Calculations on InRuO$_{4}$ in P2$_{1}$/c (+3% isotropic strain within the (001) plane) with DFT (PBEsol) (remark: doubtful) yield a volume of 12.0 A^3/atom.
With GFN1-xTB (tight binding), we obtain for W$_{3}$SeS in Cmcm a volume of 16.9 A^3/atom.
With MACE-MPA-0+D3(BJ) (machine-learned potential), we obtain for LiTlO in C2/m a volume of 16.1 A^3/atom.
With PET-OMat-S (machine-learned potential), we obtain for Ga$_{3}$Rh$_{2}$Fe in P4/mmm a volume of 13.3 A^3/atom.
Calculations on RhIr$_{3}$La$_{2}$Ge$_{4}$ in P-4m2 with DFT (r2SCAN) yield a volume of 18.7 A^3/atom.
With DFT (PBEsol), we obtain for Ga$_{5}$Cu$_{3}$Ru in I-4m2 (under 5 GPa pressure) a volume of 14.8 A^3/atom.
With DFT (r2SCAN), we obtain for CsPbIBr2 in Cmc21 a volume of 41.8 A^3/atom.
Calculations on ordered Cr$_{2}$FeAl$_{0.5}$Ga$_{0.5}$ in Pmmn (-1% isotropic strain within the (010) plane) with DFT (PBEsol) yield a volume of 11.1 A^3/atom.
With DFT (PBEsol), we obtain for Sc$_{6}$Si$_{2}$BC in C2/m a volume of 17.4 A^3/atom.
With hybrid DFT (HSE06), we obtain for InK$_{2}$CsBr$_{4}$ in I4/mmm (under 4 GPa pressure) a volume of 33.9 A^3/atom.
Calculations on AgY in Cmcm with HSE12s yield a volume of 25.2 A^3/atom. As measured, AgY (Pm-3m) has a volume of 23.70 Å³/atom (diffraction).
With DFT (r2SCAN), we obtain for ZnCuSrAs$_{2}$ in F222 (atomic ordering with F222 symmetry) a volume of 20.5 A^3/atom.
Calculations on VSr$_{3}$N$_{3}$ in Cmcm with MACE-MPA-0 (machine-learned potential) yield a volume of 18.8 A^3/atom.
Calculations on NbV3Se6Te2 in P3m1 with rev-vdW-DF2 yield a volume of 21.8 A^3/atom.
Calculations on NbOF$_{2}$ in P4/mmm with DFT (PBEsol) yield a volume of 15.6 A^3/atom.
With GAM, we obtain for CuAg$_{2}$FrSe$_{2}$ in C2/m a volume of 36.8 A^3/atom.
Calculations on potassium tetrafluoroaurate(III) (KAuF$_{4}$) in P4/mmm with SevenNet-0 (machine-learned potential) yield a volume of 20.5 A^3/atom. As measured, KAuF4 (I4/mcm) has a volume of 17.01 Å³/atom (diffraction).
With rev-vdW-DF2, we obtain for W$_{3}$S$_{2}$Se$_{2}$Te$_{2}$ in P3m1 (P3m1 configuration, 0% heteroatomic pairs) a volume of 21.8 A^3/atom.
With DFT (PBEsol), we obtain for rock salt gallium mononitride in Fm-3m (-1.5% isotropic strain within the (110) plane) a volume of 9.2 A^3/atom. Experiment gives unstrained GaN (P63mc) a volume of 11.52 Å³/atom (diffraction).
Calculations on VNbF$_{6}$ in I4/mmm (+1% isotropic strain within the (110) plane) with DFT (PBEsol) yield a volume of 16.1 A^3/atom.
Calculations on SnIn$_{2}$ in Fm-3m with vdW-DF-cx yield a volume of 30.9 A^3/atom.
Calculations on PuIr3B2 in P6/mmm with MS-PBEl yield a volume of 13.2 A^3/atom.
With DFT (PBEsol), we obtain for K2TaAlO6 in Fm-3m (-1.5% uniaxial strain along [001]) a volume of 11.8 A^3/atom.
With PBE+U, we obtain for GaMnNd$_{2}$O$_{6}$ in P2$_{1}$/c a volume of 12.3 A^3/atom.